Computed values

r2SCAN+rVV10 run on Ge6HfSe8 (R-3) finished: atomic volume = 26.0 Å^3/atom
MS-PBEl run on Be3PbS4 (P-43m) finished: conduction-band effective mass = 0.66 m0
r2SCAN+D4 run on C8H9ClN2O3 (P-1) finished: calculated band gap = 3.50 eV
vdW-DF-C09 run on Co2AgS4 (Fd-3m) finished: calculated band gap = 0.00 eV
DFT (r2SCAN) run on LaTeSe2O (P4/nmm) finished: a-axis lattice constant = 4.151 Å, lattice parameter c = 13.88 Å, ρ = 6.116 g cm⁻³, mean nearest-neighbour distance = 2.570 Å, minimum distance from Se to its nearest neighbors = 2.552 Å, longest Se–neighbour distance in the first coordination sphere = 3.222 Å
vdW-DF run on Ti3Ru (Fm-3m) (remark: doubtful: it includes the strain energy of another functional's geometry) finished: ΔHf = -0.30 eV atom⁻¹
DFT-PBEsol run on Re2AlGaSi2 (I-4m2) (remark: doubtful: the gap is so narrow that the bands may be inverted) finished: directional harmonic mean hole mass ⟨1/mh*⟩⁻¹ = 0.245 m0
DFT (r2SCAN) run on Ga8N2AsP3Sb2 (C2) finished: atomic volume = 19.5 Å^3/atom
r2SCAN+SOC run on TaNbNi2Si2 (Pmn2_1), at 8 GPa finished: average DOS within approximately ±0.4 eV of the Fermi level = 0.546 states/eV per atom
DFT-PBEsol run on PdAgSn6 (R-3), constrained to the NiAgSn6 lattice finished: average DOS within approximately ±0.2 eV of the Fermi level = 0.417 states/eV per atom
DFT (LDA) run on CsPbF3 (R3c) (remark: doubtful: it includes the strain energy of another functional's geometry) finished: ΔHf = -2.64 eV atom⁻¹
DFT (r2SCAN) run on stannite Cu2ZnGeSe4 (I-42m), +0.75% biaxial strain in the (110) plane finished: atomic volume = 22.0 Å^3/atom; vs experiment: unstrained Cu2ZnGeSe4 (I-42m): volume 21.73 Å³/atom (diffraction)
PBEsol+DMFT run on Nb4W2CoAg (R-3m) finished: largest screened d-shell local moment in the paramagnetic phase = 0.829 μB, highest instantaneous on-site magnetic moment of the d electrons = 1.747 μB, effective mass enhancement = 1.795
DFT-PBEsol run on Sn2Si2SbPAs2 (C2) finished: ΔHf = 0.10 eV atom⁻¹
HSE06+BSE run on YOH (F-43m), constrained to the LaOH lattice finished: lowest direct exciton binding energy = 0.490 eV, energy of the first bright exciton = 4.584 eV, refractive index at 589 nm including excitonic effects = 2.321
MACE-MPA-0 (machine-learned potential) run on InGa2BAs4 (P-4m2) (remark: without LO-TO splitting) finished: highest Γ-point phonon frequency = 402 cm⁻¹